First-principles data

When Si (silicon) in Pm$\bar{3}$m (at 2.5 GPa) is calculated with PBE, the mean atomic volume is 15.8 A^3/atom. As measured, Si (Fd-3m) at ambient pressure has a volume of 20.02 Å³/atom (300 K, diffraction). We ran PBEsol on pyrite-type platinum diphosphide (-1.5% biaxial strain in the (001) plane) and found that its mean atomic volume is 15.0 A^3/atom. In experiments on unstrained PtP2 (Pa-3), the volume is 15.40 Å³/atom (diffraction).